DFT results

Formula, Space group, Method, Atomic volume [Å3/atom], lab value
PbScO4B, P21/m, r2SCAN, 12.9, -
Cr2BeB2, Immm, r2SCAN, 8.1, -
TiKF4, P4/mmm, PBEsol, 16.4, -
Ti2LaAgO6, R32, r2SCAN, 11.7, -
CuI, Cm, vdW-DF-cx, 26.3, CuI (F-43m): volume 29.08 Å³/atom (diffraction)
spinel V2FeO4, -, r²SCAN+U, 10.9, volume 10.79 Å³/atom (diffraction)
GaNa5O4, P-4m2, r2SCAN, 14.1, GaNa5O4 (Pbca): volume 13.79 Å³/atom (diffraction)
SnBeLi2Se4, Pc, r²SCAN+rVV10, 22.8, -
TlScNa2, Fm-3m, r2SCAN, 24.4, -
Mn2FePt, Immm, r2SCAN, 13.8, -
NiMn2SrAs2, P2/c, r2SCAN, 18.8, -
Rh2Se3, Pbcn, r²SCAN+rVV10, 18.1, -